Calculated properties

Compound & Symmetry & Case & Functional & Remark & Result & observed \\
\hline
orthorhombic Cd3HgS4 & Amm2, No. 38 & +1.5% biaxial strain in the (010) plane & PET-OMAD-S (machine-learned potential) & - & volume per atom 26 Å³/atom & - \\
rhombohedral carbonyl sulfide & R3m, No. 160 & at 4 GPa & HSE06+D3 & - & volume change -27.15 % & - \\
tetragonal Ta4TiCrFe2 & P4/mmm, No. 123 & - & PBEsol & - & net magnetic moment μ 0.1 μ_B/atom & - \\
monoclinic CoPdNi4 & C2/m, No. 12 & +1.5% uniaxial strain along [100] & r²SCAN & - & net magnetic moment μ 0.9 μ_B/atom & - \\
triclinic C7H6ClNO2 & P-1, No. 2 & - & r²SCAN & doubtful & electron effective mass m* 4.61 m_0 & - \\
tetragonal LiCd2GaTe4 & I-42m, No. 121 & - & PBEsol & - & lowest ω_opt(Γ) (< 0 if imaginary) 39.11 cm-1 & - \\
monoclinic La2RhPdB2N2 & C2, No. 5 & - & PET-OMat-S (machine-learned potential) & - & isotropic aggregate V_S 2.850 km s⁻¹; Θ_D (elastic) 390.3 K & - \\
Cu2HgGeSe2Te2 & Fmm2 & - & PET-MAD-S 1.6 (machine-learned potential) & - & volume per atom 26 Å³/atom & - \\
rhombohedral AgF2H & R-3m, No. 166 & - & PBEsol & doubtful; without LO-TO splitting & top zone-centre optical mode 1578 cm-1 & - \\
hexagonal Co3Ni & P-6m2, No. 187 & -0.5% biaxial strain in the (0001) plane & PBEsol & - & volume per atom 10 Å³/atom & - \\
TiNb2Mn3 & P4/mmm & +1.2% uniaxial strain along [001] & PBEsol & doubtful: the average over energy may be far from the value at the Fermi level itself, and can even change the other way & density of states within about 0.2 eV of the Fermi energy 0.768 states/eV per atom & - \\
trigonal HfPt2S2Se4 & P3m1, No. 156 & - & rMS-RPBEl & - & theoretical E_g 0.4 eV & - \\
orthorhombic CoNiPt2 & Pmmm, No. 47 & Pmmm order with 17% unlike pairs & PBEsol & - & volume per atom 13 Å³/atom & - \\
monoclinic Fe10InSn & C2/m, No. 12 & - & SevenNet-l3i5 (machine-learned potential) & - & lowest ω_opt(Γ) (< 0 if imaginary) 42.54 cm-1 & - \\
rhombohedral Mo3S5Se & R3, No. 146 & - & mBEEF & doubtful: it includes the strain energy of another functional's geometry & heat of formation -0.6 eV per atom & - \\
fluorite-type SnO2 & Fm-3m & - & rigid-ion Morse (force field) & - & volume per atom 11 Å³/atom & SnO2 (P42/mnm): volume 11.91 Å³/atom (diffraction) \\